| Formula | Space group | System | observed | Method | Remark | Result |
|---|---|---|---|---|---|---|
| Cd7S5SeTe | R3m | - | - | r²SCAN | - | a-axis lattice constant 3.937 Å; c-axis length 68.12 Å; density 6.284 g cm⁻³; mean nearest-neighbor separation 2.764 Å; min. Cd–1NN distance 2.730 Å; longest center-to-vertex distance in the Cd coordination polyhedron 2.996 Å |
| trigonal TaPt2S2Se4 | P3m1 | - | - | r²SCAN+D3(BJ) | - | a-axis lattice constant 3.591 Å; c-axis length 17.11 Å; density 8.270 g cm⁻³; mean nearest-neighbor separation 2.486 Å; min. Pt–1NN distance 2.408 Å; longest center-to-vertex distance in the Pt coordination polyhedron 2.488 Å |
| rhombohedral Y2Fe17 | R-3m | - | a = 8.48, c = 12.45 Å ((R) rhombohedral); Y2Fe17 (Th2Ni17 type, P63/mmc): density 7.267 g/cm³ (X-ray density) | GGA-PBEsol | - | a-axis lattice constant 8.216 Å; c-axis length 12.09 Å; density 7.945 g cm⁻³; mean nearest-neighbor separation 2.418 Å |
| rhombohedral SnGe11Si2 | R3m | - | - | r²SCAN | - | a-axis lattice constant 4.031 Å; c-axis length 69.19 Å; density 4.983 g cm⁻³; mean nearest-neighbor separation 2.448 Å; min. Ge–1NN distance 2.401 Å; longest center-to-vertex distance in the Ge coordination polyhedron 2.640 Å |
| tetragonal La3YIn4 | P4/mmm | - | - | r²SCAN | - | a-axis lattice constant 3.882 Å; c-axis length 15.82 Å; density 6.720 g cm⁻³; mean nearest-neighbor separation 3.357 Å; min. In–1NN distance 3.250 Å; longest center-to-vertex distance in the In coordination polyhedron 4.124 Å |
| rhombohedral CuInSn2O6 | R3 | - | - | r²SCAN | - | a-axis lattice constant 5.405 Å; c-axis length 14.73 Å; density 6.840 g cm⁻³; mean nearest-neighbor separation 2.047 Å; min. In–1NN distance 2.139 Å; longest center-to-vertex distance in the In coordination polyhedron 2.282 Å |
| hexagonal HfNi6Ge6 | P6/mmm | (0001) biaxial strain, ε = -1.5% | - | r²SCAN | - | a-axis lattice constant 4.992 Å; c-axis length 7.784 Å; density 9.552 g cm⁻³; mean nearest-neighbor separation 2.449 Å; min. Ni–1NN distance 2.420 Å; longest center-to-vertex distance in the Ni coordination polyhedron 2.593 Å |
| hematite (ferric oxide) | - | external pressure of 10 GPa | Fe2O3 (hematite, R-3c) at ambient pressure: a = 5.035, c = 13.824 Å (powder XRD Rietveld), density 5.25 g/cm³ | r²SCAN | doubtful: the run may have ended in a false, metastable or unconverged electronic or spin state | a-axis lattice constant 4.731 Å; c-axis length 13.02 Å; density 6.306 g cm⁻³; mean nearest-neighbor separation 1.868 Å; min. O–1NN distance 1.868 Å; longest center-to-vertex distance in the O coordination polyhedron 1.937 Å |
| LaYFe2CSi2 | Cm | -2.4% uniaxial strain along [010] | - | r²SCAN | - | a-axis lattice constant 10.80 Å; lattice parameter b 3.877 Å; c-axis length 6.965 Å; density 5.876 g cm⁻³; mean nearest-neighbor separation 2.157 Å; min. C–1NN distance 1.781 Å |
| YPd2Bi | Fm-3m | - | - | r²SCAN | - | a-axis lattice constant 6.900 Å; density 10.33 g cm⁻³; mean nearest-neighbor separation 2.988 Å |
| tetragonal Pb3CdSSe3 | P4mm | - | - | r²SCAN | - | a-axis lattice constant 4.268 Å; c-axis length 12.02 Å; density 7.605 g cm⁻³; mean nearest-neighbor separation 2.884 Å; min. Cd–1NN distance 2.720 Å; longest center-to-vertex distance in the Cd coordination polyhedron 3.019 Å |
| RhFeNi2O6 | R3 | R3 order with 75% unlike pairs | - | r²SCAN | - | a-axis lattice constant 4.990 Å; c-axis length 13.55 Å; density 6.342 g cm⁻³; mean nearest-neighbor separation 1.940 Å |
| trigonal AgGaP2Se6 | P-31c | - | a = 6.375, c = 13.32 Å (diffraction); AgGaP2Se6 (β, trigonal): density 5.05 g/cm³ (calculated from lattice parameters, X-ray density) | HSE06+D3 | - | a-axis lattice constant 6.369 Å; c-axis length 13.65 Å; density 4.940 g cm⁻³; mean nearest-neighbor separation 2.300 Å |
| orthorhombic VMo4Sn | Cmmm | external pressure of 6 GPa | - | r²SCAN | - | a-axis lattice constant 4.390 Å; lattice parameter b 13.12 Å; c-axis length 3.250 Å; density 9.819 g cm⁻³; mean nearest-neighbor separation 2.697 Å; min. Mo–1NN distance 2.675 Å |
| tetragonal Ru2NiCuAl2 | P4mm | external pressure of 20 GPa | - | r²SCAN | - | a-axis lattice constant 2.876 Å; c-axis length 16.84 Å; density 9.018 g cm⁻³; mean nearest-neighbor separation 2.457 Å; min. Ni–1NN distance 2.394 Å; longest center-to-vertex distance in the Ni coordination polyhedron 2.876 Å |
| MnCoBi3 | Cmmm | - | - | rev-vdW-DF2 | - | a-axis lattice constant 8.883 Å; lattice parameter b 13.47 Å; c-axis length 3.927 Å; density 10.47 g cm⁻³; mean nearest-neighbor separation 2.684 Å |